First-principles data

Task: estimate the DFT-LDA result for Zn2GeS4 (I-42m).
Answer: cell volume per atom 19.8 A^3/atom

In experiments on In2Te5 (C2/c), the volume is 35.19 Å³/atom (diffraction).
Task: estimate the PBE+D3(BJ) result for In2Te5 (Cmc21).
Answer: cell volume per atom 33.5 A^3/atom

Task: estimate the SevenNet-0 (machine-learned potential) result for SnPbCs2I6 (Pmc21).
Answer: cell volume per atom 48.6 A^3/atom

Q: What does PET-OMat-S (machine-learned potential) give for Zn2GeSiN4 (Pc)?
A: The cell volume per atom is 11.1 A^3/atom.

Q: What does rev-vdW-DF2 give for Pt4SSe4Te3 (Pm)?
A: The cell volume per atom is 21.5 A^3/atom.

Q: What does DFT-LDA give for GaInAl2O6 (R3)?
A: The cell volume per atom is 9.4 A^3/atom.

Task: estimate the SevenNet-l3i5 (machine-learned potential) result for Mg2Sn2As3 (R3m).
Answer: cell volume per atom 23.9 A^3/atom

Task: estimate the PET-OMat-S (machine-learned potential) result for In4GaB3Al2Sb10 (C2).
Answer: cell volume per atom 28.4 A^3/atom

Task: estimate the DFT (PBEsol) result for AlGaIn3P4As (Cm).
Answer: cell volume per atom 23.7 A^3/atom

Task: estimate the rev-vdW-DF2 result for GeSb2Te4 (R3m).
Answer: cell volume per atom 31.2 A^3/atom

Q: What does PBE+D3(BJ) give for NbTaPdS6 (Cm)?
A: The cell volume per atom is 18.5 A^3/atom.

Measurements on MoSi2 (I4/mmm) find a volume of 13.42 Å³/atom (diffraction).
Q: What does r2SCAN meta-GGA give for hexagonal molybdenum disilicide?
A: The cell volume per atom is 13.3 A^3/atom.